At the DFT (PBEsol) level, V5B2Si (I4/mcm) (+1.6% biaxial strain in the (100) plane, other dimensions held) shows a calculated band gap Eg of 0.00 eV.

According to DFT (PBEsol), CrTaO4 (Cmmm) (-2% biaxial strain in the (001) plane) has a magnetic moment per atom of 0.50 Bohr magnetons per atom.

According to DFT (LDA), PbSnNF (No. 38) (remark: doubtful) has a softest optical mode frequency at q = 0 (negative if unstable) of -93.89 1/cm.

According to DFT (r2SCAN), α-GeS (Pnma) (at 2 GPa) (remark: doubtful) has an enthalpy relative to the rock-salt phase of -94.43 meV atom⁻¹.

According to WC, SrPtSb (No. 187) has a density of states N(E) averaged over approximately EF ± 0.2 eV of 0.479 states/eV per atom and a ⟨vF⟩ of 6.217 10⁵ m/s.

According to MACE-MPA-0 (machine-learned potential), Lu6ZnInC2 (No. 123) has a formation energy of -0.47 eV per atom.

At the MACE-MPA-0 (machine-learned potential) level, TiWO5 (No. 31) shows a K0 of 146 GPa.

At the DFT (r2SCAN) level, AlSb (No. 166) (P = 2 GPa) (remark: without LO-TO splitting) shows a top zone-centre optical mode of 190 1/cm. Experiment gives AlSb (F-43m) at ambient pressure a highest zone-centre phonon of 319 cm⁻¹ (infrared reststrahlen reflectivity).

According to PBE+D3(BJ), VOF3 (No. 30) ((100) in-plane biaxial strain of -1.5%) has a lattice constant a of 4.891 Å, a cell length b of 4.851 Å, a length of lattice vector c of 11.32 Å, a calculated density of 3.065 g/cm^3, an average nearest-neighbour interatomic distance of 1.777 Å and a distance from fluorine to the closest atom in its first coordination shell of 1.720 Å. Measurements on unstrained VOF3 (phase not stated) find a density of 2.459 g/cm³ (293 K, pycnometry).

According to DFT (r2SCAN), GaSc3O6 (No. 146) ((0001) in-plane biaxial strain of +1%) has a volume per atom of 11.4 Å^3/atom.

According to Tersoff (force field), bct Si (No. 139) has a softest optical mode frequency at q = 0 (negative if unstable) of 227.7 1/cm.

At the DFT (PBEsol) level, TiSiO4 (P-3m1) (remark: without LO-TO splitting) shows a top zone-centre optical mode of 1120 1/cm.

At the DFT (PBE) level, GdYO3 (P3m1) shows a magnetic moment per atom of 1.40 Bohr magnetons per atom.

According to DFT (r2SCAN), RbCoP3O9 (P-6c2) has a largest atomic spin magnetic moment of 2.740 μ_B.

At the MACE-MPA-0 (machine-learned potential) level, CdCoO2 (No. 160) (remark: not the ground state) shows a volume per atom of 14.4 Å^3/atom.

At the PET-MAD-S 1.6 (machine-learned potential) level, a sheet of BiI3 shows a softest optical mode frequency at q = 0 (negative if unstable) of 30.94 1/cm.

According to HSE06@PBE, HfSiC2 (P63mc) has a calculated band gap Eg of 1.81 eV.

At the rev-vdW-DF2 level, ZnSnN2 (No. 6) (remark: doubtful: it includes the strain energy of another functional's geometry) shows an energy relative to the Pna21 ordering of 91.88 meV atom⁻¹.

At the DFT (PBEsol) level, In2AlGaAs4 (No. 6) (remark: doubtful: the gap is so narrow that the bands may be inverted) shows an effective mass of electrons of 0.02 m0.

At the DFT (r2SCAN) level, V4Co3Ni5Sn4 (No. 215) (remark: doubtful: it includes the strain energy of another functional's geometry) shows a formation energy of -0.11 eV per atom.

At the MACE-MPA-0 (machine-learned potential) level, RuPtGeSi (P4mm) shows a softest optical mode frequency at q = 0 (negative if unstable) of -31.29 1/cm.

At the DFT (LDA) level, HfSnO4 (P-4m2) shows a calculated lowest direct bandgap of 1.755 eV.

At the PET-OMAD-S (machine-learned potential) level, LuInSi2O7 (No. 5) shows a volume per atom of 12.4 Å^3/atom.

At the SevenNet-l3i5 (machine-learned potential) level, CdAl2O4 (No. 74) shows a ΘD (elastic) of 585.1 K.